Calculated properties

| Crystal | Space group | Case | Functional | Remark | Result | experiment |
|---|---|---|---|---|---|---|
| tetragonal Ta8Rh2GaSn | P422 | - | r2SCAN+rVV10 | - | formation energy -0.16 eV per atom | - |
| rhombohedral LiNbO3 | R3c | Au-on-Li substitution, 1 in 8 | rVV10 | doubtful: it includes the strain energy of another functional's geometry | ΔE_sub 5.62 eV | - |
| Ca2ZrSnN4 | P2/m | neutral Ca vacancy (site 1 of 2), 32-atom cell, from the pure elements | DFT-HSE06 | doubtful: it includes the strain energy of another functional's geometry | defect formation energy 6.29 eV | - |
| monoclinic La2Rh2Au | P2/m | - | rVV10 | - | density of electronic states g(E) within roughly 0.4 eV on either side of the Fermi level 0.632 states/eV per atom | - |
| CoCu5Al4 | C2/m | - | DFT-r2SCAN | - | formation energy -0.16 eV per atom | - |
| orthorhombic LaZn2In(001) | Pmma | 15.3 Å film | DFT-HSE06 | - | density of electronic states g(E) within roughly 0.2 eV on either side of the Fermi level 0.407 states/eV per atom | - |
| KLiBr2 | Cmcm | neutral Li vacancy, 32-atom cell, from the pure elements | PET-OMat-S (machine-learned potential) | - | defect formation energy 3.11 eV | - |
| cubic RhCu7 | Fm-3m | neutral Cu vacancy (next to 10 Cu and 2 Rh), 32-atom cell | DFT-HSE06 | - | density of electronic states g(E) within roughly 0.4 eV on either side of the Fermi level 0.316 states/eV per atom | - |
| Sr6Pt2Au | P-31m | - | DFT-PBEsol | without LO-TO splitting | highest phonon wavenumber at q = 0 (without LO–TO splitting) 142 cm⁻¹ | - |
| B19 WIr(001) | - | 9.6 Å film | DFT (LDA) | doubtful: it includes the strain energy of another functional's geometry | surface energy γ 3.00 J m⁻² | - |
| Zr2Ni12Si7 | P-3 | - | DFT-r2SCAN | - | unit-cell edge length a 9.145 Å; unit-cell edge length c 3.544 Å | - |
| tetragonal Nb5Cr4Al | P4/mmm | - | DFT-PBEsol | without LO-TO splitting | highest phonon wavenumber at q = 0 (without LO–TO splitting) 313 cm⁻¹ | - |
| tetragonal Mg2CuGaSe4 | I-42m | Cl-on-Se substitution, 1 in 20 | DFT-HSE06 | - | computed largest Eg near the Fermi energy 1.148 eV; computed ε(lowest unoccupied) − ε(highest occupied) 0.661 eV; total spin magnetic moment of the cell 1 μ_B; largest atomic spin magnetic moment 0.273 μ_B | - |
| Ti4SbN2S | P-6m2 | (11-20) surface, 7.9 Å film | DFT-PBEsol | - | vacuum work function 3.82 eV | - |
| hexagonal ordered Hf0.5Zr0.5N | P-6m2 | Ti-on-Hf substitution, 1 in 9 | DFT-r2SCAN | - | unit-cell edge length a 3.153 Å; unit-cell edge length c 5.450 Å; mean dopant–neighbour distance over the 6 closest atoms 2.239 Å; change in average atomic volume -0.876 % | - |
| hexagonal Cu3Zn | P63/mmc | Al-on-Zn substitution, 1 in 6 | BEEF-vdW | doubtful: it includes the strain energy of another functional's geometry | ΔE_sub -0.51 eV | - |
| Cd2Hg2SSe3 | P3m1 | (11-20) surface, 6.4 Å film | DFT-PBEsol | - | surface energy γ 0.26 J m⁻² | - |
| orthorhombic CdP2 | Pna21 | Br-on-P substitution (site 2 of 2), 1 in 16 | RS-DDH | - | computed largest Eg near the Fermi energy 1.910 eV; computed ε(lowest unoccupied) − ε(highest occupied) 1.910 eV | undoped CdP2 (P43212): band gap = 2.02 eV (single crystal, 293 K) |
| cubic LaAg4Zn | F-43m | Sr-on-La substitution, 1 in 4 | DFT-PBEsol | - | density of electronic states g(E) within roughly 0.4 eV on either side of the Fermi level 0.472 states/eV per atom | - |
| orthorhombic Nb2MoReS8 | Imm2 | Bi-on-S substitution (site 3 of 4), 1 in 16 | GFN1-xTB (tight binding) | doubtful: the average over energy may be far from the value at the Fermi level itself, and can even change the other way | density of electronic states g(E) within roughly 0.4 eV on either side of the Fermi level 0.791 states/eV per atom | - |
| monoclinic Bi6O3GeS5 | Cm | close pair | PET-OMat-S (machine-learned potential) | doubtful: it includes the strain energy of another functional's geometry | pair interaction energy (negative = attractive) -1.244 eV | - |
| monoclinic Ca2Au2Al(100) | C2/c | 4.9 Å film | DFT-r2SCAN | - | surface energy γ 0.73 J m⁻² | - |
| trigonal MnPd2O6 | P-31m | - | DFT-HSE06 | - | computed band gap Eg 2.59 eV | - |
| BaZn2InSn | - | slab cut parallel to the (100) plane, about 9 Å thick (on the ordered crystal's own axes), with Ag for the outermost In | DFT-PBEsol | - | computed band gap Eg 0.00 eV | - |